Simulation summary

Task: estimate the GGA-PBEsol result for CeOS [F-43m].
Answer: lowest Γ-point phonon frequency excluding acoustic modes (imaginary reported as negative) 137.4 cm⁻¹

When MoN (P63mc) is measured, the volume is 10.01 Å³/atom (diffraction).
Task: estimate the AM05 result for WC-type MoN [P-6m2].
Answer: average volume per atom 10 A^3/atom

Q: What does GGA-PBE give for Dy2Co3Ge5 [C2/c]?
A: The average volume per atom is 16 A^3/atom.

Task: estimate the GGA-PBEsol result for ordered ZnS0.5Se0.5 [P3m1].
Answer: me* 0.13 m_e

Task: estimate the r²SCAN result for ScAl7N8 [Cm].
Answer: calculated smallest valence-to-conduction band gap at the same k-point 4.644 eV

Task: estimate the GGA-PBEsol result for α-Li3N (+2% biaxial strain in the (0001) plane).
Answer: lowest Γ-point phonon frequency excluding acoustic modes (imaginary reported as negative) -38.94 cm⁻¹

Task: estimate the GGA-PBEsol result for KCoF3 [P4/mmm] (-0.8% uniaxial strain along [110]) (remark: doubtful).
Answer: D(E) averaged from about 0.4 eV below to about 0.4 eV above EF 0.653 states/eV per atom

Q: What does GGA-PBEsol give for ordered Cd0.25Zn0.75Se [Pm]?
A: The ρ_calc is 5.440 g/cm³, the ⟨dNN⟩ is 2.462 Å, the a-axis length is 6.671 Å, the b lattice parameter is 4.051 Å, the cell length c is 7.054 Å and the conventional-cell β is 90.06 °.

Task: estimate the GGA-PBE result for a free-standing 2D crystal of NiO.
Answer: net spin moment 0.6 μB per atom

Q: What does AM05 give for VGeSn [Fdd2]?
A: The D(E) averaged from about 0.2 eV below to about 0.2 eV above EF is 0.702 states/eV per atom, the electron spin polarization in an energy window around EF is 31.05 % and the largest local spin magnetic moment μ_spin is 0.584 Bohr magnetons.

Experimentally, BN (hexagonal layered, P63/mmc) has a smallest direct gap of 6.36 eV (film, 300 K, photocurrent excitation spectroscopy).
Task: estimate the GW (G₀W₀@LDA) result for h-BN [P63/mmc] (at 3 GPa).
Answer: calculated smallest valence-to-conduction band gap at the same k-point 4.567 eV

Task: estimate the rev-vdW-DF2 result for a free-standing 2D crystal of GeBi2Se2Te2.
Answer: enthalpy of formation -0.2 eV per atom

Q: What does GGA-PBEsol give for NiCu7In4 [P-3m1] (at 16 GPa)?
A: The D(E) averaged from about 0.4 eV below to about 0.4 eV above EF is 0.241 states/eV per atom.

Q: What does GGA-PBE give for AlCu [P4/mmm] (remark: doubtful)?
A: The Fermi-surface average of vF is 9.011 10⁵ m/s.

Q: What does PBE+D3(BJ) give for ordered Sn0.5Si0.5O2 [I-4] (+1% biaxial strain in the (110) plane)?
A: The me* is 0.61 m_e.

Task: estimate the GGA-PBE result for ordered Ga0.25Sc0.75N [P-43m] (on the lattice of GaY3N4).
Answer: ⟨dNN⟩ 2.198 Å and average Sc-site bond length (4 nearest neighbors) 2.219 Å